Calculated properties

PtSiTa (P6<sub>3</sub>mc) | PET-OMat-S (machine-learned potential) | G<sub>H</sub> 56.70 GPa | polycrystalline Young's modulus (Hill) 155.0 GPa | C<sub>11</sub> 291.8 GPa | C<sub>12</sub> 194.6 GPa | C<sub>13</sub> 141.3 GPa | C<sub>33</sub> 235.7 GPa
Mg<sub>2</sub>S<sub>5</sub>TeZn<sub>4</sub> (P3) | PET-MAD-S 1.6 (machine-learned potential) | G<sub>H</sub> 25.59 GPa | polycrystalline Young's modulus (Hill) 67.64 GPa | C<sub>11</sub> 101.2 GPa | C<sub>12</sub> 49.14 GPa | C<sub>13</sub> 40.65 GPa | C<sub>33</sub> 105.6 GPa
AlIn<sub>3</sub>N<sub>3</sub>Sb (Pmm2) | DFT-PBEsol | G<sub>H</sub> 36.61 GPa | polycrystalline Young's modulus (Hill) 97.98 GPa | ν (Hill average) 0.338 | isotropic aggregate V<sub>P</sub> 4.895 km/s | shear sound speed (polycrystalline) 2.422 km/s | θ<sub>D</sub> from elastic constants 310.0 K
Li<sub>3</sub>SSe<sub>3</sub>Ta (Cm) | PET-OMAD-S (machine-learned potential) | G<sub>H</sub> 6.50 GPa | polycrystalline Young's modulus (Hill) 18.03 GPa | ν (Hill average) 0.387 | isotropic aggregate V<sub>P</sub> 2.923 km/s | shear sound speed (polycrystalline) 1.256 km/s | θ<sub>D</sub> from elastic constants 147.1 K
AgRh<sub>2</sub>Ru (P3m1) | MACE-MPA-0 (machine-learned potential) | G<sub>H</sub> 81.05 GPa | polycrystalline Young's modulus (Hill) 213.3 GPa | C<sub>11</sub> 366.5 GPa | C<sub>12</sub> 162.9 GPa | C<sub>13</sub> 105.9 GPa | C<sub>33</sub> 285.6 GPa
ordered In<sub>0.5</sub>Ga<sub>0.5</sub>N (Cm) | DFT-PBEsol | G<sub>H</sub> 74.16 GPa | polycrystalline Young's modulus (Hill) 192.1 GPa | highest Γ-point phonon frequency of the simulation cell 636.5 cm⁻¹ | ΔH<sub>mix</sub> relative to InN (P63mc) and GaN (P63mc) 54.65 meV/atom | ν (Hill average) 0.295 | Vickers hardness predicted by an empirical model 11.20 GPa
WPtRu (P4/nmm) | PET-OMat-S (machine-learned potential) | G<sub>H</sub> 104.6 GPa | polycrystalline Young's modulus (Hill) 276.2 GPa | C<sub>11</sub> 481.9 GPa | C<sub>12</sub> 91.14 GPa | C<sub>13</sub> 194.0 GPa | C<sub>33</sub> 386.3 GPa
zincblende GaSb, external pressure of 1 GPa | DFT-PBEsol | G<sub>H</sub> 32.38 GPa | polycrystalline Young's modulus (Hill) 81.70 GPa | C<sub>11</sub> 87.00 GPa | C<sub>12</sub> 42.17 GPa | C<sub>44</sub> 41.44 GPa [lab value: GaSb (F-43m) at ambient pressure: C11 88.34 GPa (single crystal, 300 K); GaSb (cubic, F-43m) at ambient pressure: Young's modulus 76 GPa (298 K), C12 40.33 GPa (single crystal, 298 K), C44 43.22 GPa; GaSb (zincblende, F-43m) at ambient pressure: shear modulus 35.4 GPa (isotropic polycrystal average)]
Ba2AuN (R-3m) | PET-OMat-S (machine-learned potential) | G<sub>H</sub> 15.44 GPa | polycrystalline Young's modulus (Hill) 40.19 GPa | C<sub>11</sub> 50.11 GPa | C<sub>12</sub> 24.33 GPa | C<sub>13</sub> 22.36 GPa | C<sub>33</sub> 66.64 GPa
Pt<sub>3</sub>Te<sub>2</sub> (R32) | PET-OMat-S (machine-learned potential) | G<sub>H</sub> 31.45 GPa | polycrystalline Young's modulus (Hill) 86.02 GPa | C<sub>11</sub> 155.7 GPa | C<sub>12</sub> 94.30 GPa | C<sub>13</sub> 77.28 GPa | C<sub>33</sub> 166.7 GPa
Li<sub>4</sub>N<sub>4</sub>SnTi (C2/m) | MACE-MPA-0 (machine-learned potential) | G<sub>H</sub> 78.82 GPa | polycrystalline Young's modulus (Hill) 191.8 GPa | highest Γ-point phonon frequency of the simulation cell 562.0 cm⁻¹ | ν (Hill average) 0.217 | isotropic aggregate V<sub>P</sub> 7.147 km/s | shear sound speed (polycrystalline) 4.296 km/s
CsNa<sub>2</sub>S<sub>4</sub>Sb (I-42m) | PET-OMat-S (machine-learned potential) | G<sub>H</sub> 7.94 GPa | polycrystalline Young's modulus (Hill) 20.92 GPa | C<sub>11</sub> 39.48 GPa | C<sub>12</sub> 17.02 GPa | C<sub>13</sub> 12.25 GPa | C<sub>33</sub> 20.61 GPa
Mg<sub>3</sub>N<sub>6</sub>Nb<sub>2</sub>Ta (C2/m) | PET-OMat-S (machine-learned potential) | G<sub>H</sub> 129.8 GPa | polycrystalline Young's modulus (Hill) 322.0 GPa | highest Γ-point phonon frequency of the simulation cell 647.1 cm⁻¹ | ΔH<sub>mix</sub> relative to MgTaN<sub>2</sub> (R-3m) and MgNbN<sub>2</sub> (R-3m) -6.050 meV/atom | ν (Hill average) 0.241 | isotropic aggregate V<sub>P</sub> 7.476 km/s
Ge<sub>6</sub>La<sub>2</sub>NiRh (Amm2) | MACE-MPA-0 (machine-learned potential) | G<sub>H</sub> 44.02 GPa | polycrystalline Young's modulus (Hill) 114.8 GPa | highest Γ-point phonon frequency of the simulation cell 242.0 cm⁻¹ | ΔH<sub>mix</sub> relative to LaRhGe<sub>3</sub> (I4mm) and LaNiGe<sub>3</sub> (I4mm) -8.279 meV/atom | ν (Hill average) 0.304 | isotropic aggregate V<sub>P</sub> 4.606 km/s
Mo<sub>4</sub>TaZr (F-43m) | MACE-MPA-0 (machine-learned potential) | G<sub>H</sub> 65.44 GPa | polycrystalline Young's modulus (Hill) 177.3 GPa | C<sub>11</sub> 267.0 GPa | C<sub>12</sub> 171.8 GPa | C<sub>44</sub> 80.94 GPa | ν (Hill average) 0.355
Br<sub>4</sub>Cl<sub>2</sub>CsSbZn (C2) | PET-OMat-S (machine-learned potential) | G<sub>H</sub> 4.02 GPa | polycrystalline Young's modulus (Hill) 10.87 GPa | highest Γ-point phonon frequency of the simulation cell 213.9 cm⁻¹ | ΔH<sub>mix</sub> relative to CsZnSbCl<sub>6</sub> (P312) and CsZnSbBr<sub>6</sub> (P312) -0.002 meV/atom | ν (Hill average) 0.353 | isotropic aggregate V<sub>P</sub> 2.271 km/s